{"formula": "Ca₂O₅W", "sg": "P2₁/c, monoclinic", "xc": "HSE06", "calculated Eg [eV]": 4.24}
{"formula": "Al₂BeN₄Si", "sg": "I-4, tetragonal", "case": "Va_N⁰ defect", "xc": "r²SCAN", "change in total cell magnetization due to one vacancy [μ_B]": 1}
{"formula": "Ag₈AuBi₇Cl₄₈Cs₁₆(110) surface", "sg": "I4/mmm, tetragonal", "xc": "r²SCAN", "surface energy per unit area [J/m2]": 0.22}
{"formula": "N₃TcZr(011) surface", "sg": "Cmcm, orthorhombic", "xc": "r²SCAN", "remark": "perhaps lowered by a distortion", "surface energy per unit area [J/m2]": 1.15}
{"formula": "CsGe₃Ru₄", "sg": "P4/mmm, tetragonal", "xc": "a learned potential, on a structure that the potential relaxed and DFT didn't", "equilibrium volume V0 from ML force field relaxation only (no DFT relaxation) [Å³/atom]": 21.25, "MLIP formation energy (MLIP-relaxed structure, no DFT relaxation) [eV/atom]": 0.129, "MLIP energy above competing phases (MLIP-relaxed structure, no DFT relaxation) [meV atom⁻¹]": 380}
{"formula": "Hf₂Te", "sg": "C2/m, monoclinic", "xc": "r²SCAN+rVV10", "modulus of rigidity (G) [GPa]": 46, "elastic modulus (E) [GPa]": 118}
{"formula": "As₁₂Sb₁₀SnTcTe₃₆", "sg": "Pm, monoclinic", "xc": "r²SCAN+rVV10", "maximum on-site magnetic moment [μ_B]": 1.70, "magnetisation μ0M [T]": 0.00, "absolute DOS spin polarization at EF [%]": 0.00, "energy of the lowest non-ferromagnetic order relative to the ferromagnetic state [meV per magnetic atom]": -14}
{"formula": "Ag₂O", "sg": "Ibam, orthorhombic", "xc": "r²SCAN", "ΔHf [eV/atom]": -0.13, "measured": "Ag2O (cubic, Pn-3m): formation enthalpy = -31 kJ/mol (298 K)"}
{"formula": "BiRhS", "sg": "P2₁3, cubic", "xc": "r²SCAN+rVV10", "ΔHf [eV/atom]": -0.52}
{"formula": "As₃Fe₂Sb", "sg": "P2₁, monoclinic", "xc": "r²SCAN+rVV10", "density [g/cm^3]": 7.58, "decomposition energy (negative if stable) [meV atom⁻¹]": 52, "energy of cohesion [eV/atom]": 3.72, "density of states at the Fermi level [per eV per atom]": 0.09}
{"formula": "LaNaO₇Sb₂", "sg": "Imma, orthorhombic", "xc": "r²SCAN", "volume [Å³/atom]": 13.1}
{"formula": "La₂O₈SSi", "sg": "I-4, tetragonal", "xc": "r²SCAN+rVV10", "ΔHf [eV/atom]": -3.00}
{"formula": "2H-BaMnO₃", "sg": "P6₃/mmc, hexagonal", "xc": "r²SCAN+rVV10", "maximum on-site magnetic moment [μ_B]": 2.38, "magnetisation μ0M [T]": 0.00, "energy of the lowest non-ferromagnetic order relative to the ferromagnetic state [meV per magnetic atom]": -168, "measured": "ordered moment = 1.31 μB (for Mn, 1.7 K, neutron powder diffraction)"}
{"formula": "Hf₂LaN₄Sr(01-15) surface", "sg": "R-3m, rhombohedral", "xc": "r²SCAN", "work function [eV]": 1.72}
{"formula": "Zn13Sb2O16F4", "sg": "I-4", "xc": "HSE06", "volume [Å³/atom]": 11.4}
{"formula": "Cl₂F₂RbTl₃(11-23) surface", "sg": "R-3m, rhombohedral", "xc": "r²SCAN+rVV10", "remark": "perhaps lowered by a distortion", "surface energy per unit area [J/m2]": 0.29}